DFT results

hexagonal Be (space group P63/mmc) was studied in vdW-DF2, where its bulk modulus B0 equals 124 GPa. In the lab, it shows a bulk modulus of 110 GPa (hcp, 298 K, annealed).
trigonal RbAg2SbS4 (space group P3221) was studied in BLYP (remark: it relaxed far from the starting structure), where its E_f equals -0.44 eV atom⁻¹.
Within PBEsol, A15 Cr3Ir is found to have a cell length a of 4.592 Å. Measurements on it find a = 4.681 Å (298 K, powder X-ray diffractometry).
ZnAs (space group Pbca) (on the r2SCAN structure) was studied in QSGW with the vertex, where its calculated Eg (direct) equals 1.38 eV.
AlH3 (space group R-3c) was studied in r2SCAN0, where its E_f equals -0.09 eV atom⁻¹. Experiment gives AlH3 (R-3c) a formation enthalpy of -11 kJ/mol, or -0.0285 eV/atom.
zinc-blende CuCl (space group F-43m) was studied in B3LYP, where its static dielectric constant equals 7.9. When it is measured, the static permittivity is 8 (cubic).
CsGeI3 (space group R3m) was studied in HSE06+D3, where its volume per atom equals 40.5 A^3/atom. As measured, it has a volume of 42.79 Å³/atom (293 K, diffraction).
chalcopyrite-type ZnSnP2 was studied in PBE+D3, where its bulk modulus B0 equals 72 GPa. In experiments on it, the bulk modulus is 69.4 GPa (chalcopyrite, 298 K).
Within B3LYP, CdI2-type CoBr2 (remark: it relaxed far from the starting structure) is found to have a μ_spin(Co) of 2.65 μB. Experiment gives it an ordered moment of 2.86 μB (for Co, 4.2 K).
Within MS2, orthorhombic ZrGeTe4 (space group Cmc21) is found to have a volume per atom of 29.7 A^3/atom. As measured, it has a volume of 29.04 Å³/atom (150 K, diffraction).
CeAl2 (space group Fd-3m) was studied in MS2, where its volume per atom equals 20.8 A^3/atom. Experiment gives it a volume of 21.74 Å³/atom (diffraction).
Within BEEF-vdW, cubic BaSnO3 (space group Pm-3m) is found to have a volume per atom of 14.7 A^3/atom. In experiments on BaSnO3 (Pm-3m), the volume is 13.87 Å³/atom (diffraction).
Within HSE06, rutile MnF2 (r2SCAN+U relaxed structure) is found to have a calculated E_gap of 4.81 eV. When it is measured, the band gap is 9.0 eV (rutile).
elpasolite Cs2AgSbCl6 was studied in RPBE, where its E_f equals -1.28 eV atom⁻¹.
β1-Ni3Si was studied in r2SCAN, where its cell length a equals 3.462 Å. Experiment gives it a = 3.504 Å.
Tl4CdI6 (space group P4/mnc) was studied in revPBE (remark: it relaxed far from the starting structure), where its E_f equals -0.67 eV atom⁻¹.
TiMn2 (space group P63/mmc) was studied in optB86b-vdW, where its E_f equals -0.32 eV atom⁻¹. When it is measured, the formation enthalpy is -86.75 kJ/mol (298 K, drop calorimetry).
Within r2SCAN+D3, half-Heusler LuPtBi is found to have a cell length a of 6.586 Å. Experimentally, LuPtBi (F-43m) has a = 6.58 Å (half-Heusler (MgAgAs type), single crystal, X-ray diffraction).
Na2CdSnS4 (space group C2) was studied in r2SCAN+rVV10, corrected for spin-orbit coupling, where its E_f equals -0.94 eV atom⁻¹.
Cu was studied in OFR2, where its bulk modulus B0 equals 164 GPa. Experimentally, it has a bulk modulus of 138 GPa (fcc).
Within AM05, Ta4AlC3 (space group P63/mmc) is found to have a second-order elastic constant C33 of 392 GPa, a second-order elastic constant C44 of 186 GPa and a second-order elastic constant C66 of 155 GPa.
A15 Mo3Si was studied in RPBE, where its bulk modulus B0 equals 240 GPa.
Within HSEsol, D8m V5Si3 is found to have a μ_spin(V) of 0.00 μB.
triclinic K2B4O7 (space group P-1) was studied in r2SCAN, where its volume per atom equals 12.0 A^3/atom. Experiment gives it a volume of 11.92 Å³/atom (diffraction).